Formula & Symmetry & Case & Method & Remark & Result & measured \\
\hline
cubic LuNaO$_6$Zr$_2$ & Fm$\bar{3}$m & - & PBE & - & volume 13.9 A^3/atom & - \\
hexagonal Ge$_3$N$_8$Sn$_3$ & P$\bar{6}$ & +2% biaxial strain in the (0001) plane & PBE & doubtful: the gap is so narrow that the bands may be inverted & m$_h$* (harmonic average over directions) 1.120 m_e & - \\
trigonal NbRe$_3$S$_6$Se$_2$ & P3m1 & - & PBE+D3(BJ) & doubtful & largest on-site spin moment 0.158 Bohr magnetons & - \\
arsenolite (As$_2$O$_3$) & - & - & LDA & without LO-TO splitting & top zone-centre optical mode 712 1/cm & As2O3 (P21/c): highest zone-centre phonon = 814 cm⁻¹ (Raman) \\